DFT results

Task: estimate the optB86b-vdW result for 6R-S$_2$Ta.
Answer: E$_{form}$ -1.13 eV/atom
As measured, S2Ta (P63/mmc) has a formation enthalpy of -354 kJ/mol (powder, Kubaschewski's thermochemical tables).

Task: estimate the self-consistent phonons (a learned potential corrected by PBEsol, on DFT's structure as the potential relaxed it when warm) result for L21 AlHfPd$_2$ (temperature: 300).
Answer: static ω$_{min}$ in the superlattice (300 K, SCPH, PBEsol-corrected MLIP) 26 cm^-1, static SCPH frequency of the lowest cell-doubling mode at room temperature with a PBEsol-corrected potential 40 cm^-1, lowest optical phonon frequency at Γ in the static limit at room temperature from SCPH with a PBEsol-corrected interatomic potential 87 cm^-1, 300 K anharmonicity metric σ computed by SCPH with a machine-learned force field corrected to PBEsol 0.32, V(300 K) from SCPH with a PBEsol-corrected MLIP 16.21 Å3/atom and phonon free energy F$_{ph}$ (300 K, SCPH, PBEsol-corrected machine-learning force field) -41.9 meV/atom

Task: estimate the r2SCAN+rVV10 result for PdP4S3 in I-43m.
Answer: volume per atom 31.7 Å3/atom

Q: What does DFT-r2SCAN give for α-Bi$_2$O$_3$ in P2$_1$/c?
A: The E$_{form}$ is -1.28 eV/atom.
Experimentally, it has a formation enthalpy of -573.9 kJ/mol.

Q: What does DFT-r2SCAN give for tetragonal K$_3$O$_4$V in I$\bar{4}$2m (remark: without LO-TO splitting)?
A: The top zone-centre optical mode is 830 cm^-1.

Q: What does DFT-r2SCAN give for CaMn2As2 in P-3m1?
A: The magnetization M is 0.00 μ_B/atom.

Task: estimate the DFT-HSE06 result for orthorhombic CuLa$_2$RbSe$_3$Te in Cmcm.
Answer: calculated energy band gap 1.99 eV

Q: What does DFT-HSE06 give for monoclinic I$_2$Pb$_3$Te$_2$ in C2/m?
A: The calculated direct gap E$_g$^dir is 1.70 eV.

Task: estimate the r2SCAN+rVV10 result for triclinic BeCl$_6$LiTl in P1.
Answer: magnetization M 0.00 μ_B/atom

Task: estimate the r2SCAN+rVV10 result for cubic BiCs$_2$Na in F$\bar{4}$3m.
Answer: magnetization M 0.00 μ_B/atom

Task: estimate the anisotropic Eliashberg theory in r2SCAN result for C49 HfSi$_2$.
Answer: anisotropic Eliashberg T$_c$ (r2SCAN) 0.0 K

Q: What does r2SCAN, of the electrons alone, at long wavelengths give for hexagonal O$_3$W in P6$_3$/m?
A: The real part of the refractive index is 1.853 and the birefringence is 0.125.
In the lab, O3W (P21/c) shows a refractive index of 2.5 (single crystal, 298 K, mean of principal indices, modified Chaulnes method) and a size of the birefringence of 0.42 (single crystal, 298 K, maximum birefringence, modified Chaulnes method).

Task: estimate the DFT-PBEsol result for monoclinic BeO$_4$PbSi in Cc.
Answer: magnetization M 0.00 μ_B/atom

Q: What does r2SCAN+D4 give for 3R-MoTe$_2$ in R3m?
A: The CBM effective mass is 0.71 m_e.

Task: estimate the r2SCAN+rVV10 result for rhombohedral HKSe in R3m.
Answer: magnetization M 0.00 μ_B/atom

Q: What does DFT-PBEsol give for Na7InS3 in I4/mmm (wavelength: 633, thickness: 10)?
A: The a* is 23, the CIELAB yellow-blue coordinate b* is -10, the CIELAB chroma C*$_{ab}$ is 25, the fraction of incident solar radiation absorbed by a flat surface is 60 %, the T$_{vis}$ (daylight, 10 nm thick film) is 81 % and the hyperbolic window width ΔE is 1.56 eV.